First-principles data

RuTi, thin film exposing the (110) face, ~9 Å thick, outermost Ti replaced by Fe; PBEsol; avg. NN distance rNN: 2.514 angstrom; thickness between the outermost atoms: 6.251 angstrom; separation between a replacement atom and the closest atom in the rest of the thin film: 2.566 angstrom
Pd8Si2P (space group C2/m, #12); PBEsol; N(E) within ~0.4 eV of EF: 0.322 states/eV per atom; Voigt–Reuss–Hill shear modulus: 41.16 GPa; polycrystalline Young's modulus (Hill): 115.3 GPa; Poisson's ratio (Voigt–Reuss–Hill average): 0.401; longitudinal sound speed in the polycrystalline material: 4.975 km s⁻¹; polycrystalline transverse sound velocity: 2.020 km s⁻¹
Al3AgTi2 (010) surface (space group Cmmm, #65), d_slab = 6.2 Å; v2-sregTM; N(E) within ~0.2 eV of EF: 1.012 states/eV per atom
Al2Mo3Ti3 (space group R32, #155); r2SCAN; lattice parameter along the a axis: 7.102 angstrom; cell length c: 8.624 angstrom
Hf3Si2 (space group P4/mbm, #127), Zn_Si, 1 out of 12; PBEsol; substitution energy E_sub: 1.67 eV
ordered Sr0.2Ca0.8S (110) surface (space group C2/m, #12), d_slab = 11.4 Å; WC (remark: doubtful: it includes the strain energy of another functional's geometry); surface energy γ: 1.16 J/m2
GaY2CaO (space group P4/mmm, #123); HSE06; C33: 142.5 GPa; C44: 57.27 GPa; Poisson's ratio (Voigt–Reuss–Hill average): 0.204; longitudinal sound speed in the polycrystalline material: 5.675 km s⁻¹; polycrystalline transverse sound velocity: 3.460 km s⁻¹; Debye temperature ΘD from the average sound velocity: 413.7 K
Mo3W2Nb2 (100) surface (space group C2/m, #12), d_slab = 14.9 Å; r2SCAN; theoretical bandgap energy: 0.00 eV
Sr2Ag4SbAs3 (space group P-4m2), neutral Sr vacancy, 30-atom cell; OFR2; N(E) within ~0.4 eV of EF: 0.335 states/eV per atom
Heusler MnCo2Si (space group Fm-3m), Pd substituting for Co, 1 in 16; HSE12s; N(E) within ~0.4 eV of EF: 0.444 states/eV per atom; spin polarization around the Fermi energy: -45.48 %; net magnetic moment of the simulation cell (spin only): 50.55 Bohr magnetons; largest on-site spin moment: 3.832 Bohr magnetons
ordered Ga0.2Al0.8N (001) surface (space group Immm, #71), d_slab = 14.4 Å; PBEsol; electron affinity (EA): 3.46 eV
Co2TiP2 (space group I4/mmm, #139); PBEsol (remark: doubtful: it relaxed to a cell whose proportions differ from the given one's by over 8%); magnetization M: 0.16 μ_B/atom
beta-BeO, Se_Be, dopant: Se, 6.25%; DSH; theoretical widest band gap in the vicinity of the Fermi level: 4.990 eV; theoretical energy separation between the highest filled and lowest empty states: 4.990 eV [observed: undoped BeO (wurtzite, P63mc): band gap = 10.6 eV]
SrSeO3 (001) surface (space group P2_1/m, #11), d_slab = 6.2 Å; HSE06; electron affinity (EA): 0.90 eV
BiSb2GaSe6, Cd_Ga in a sheet, 1 out of 4; HSE06 (remark: doubtful: it includes the strain energy of another functional's geometry); substitution energy E_sub: 0.30 eV
Ni3Co4 (100) surface (space group Immm, #71), d_slab = 6.1 Å; r2SCAN+rVV10; magnetization M: 1.45 μ_B/atom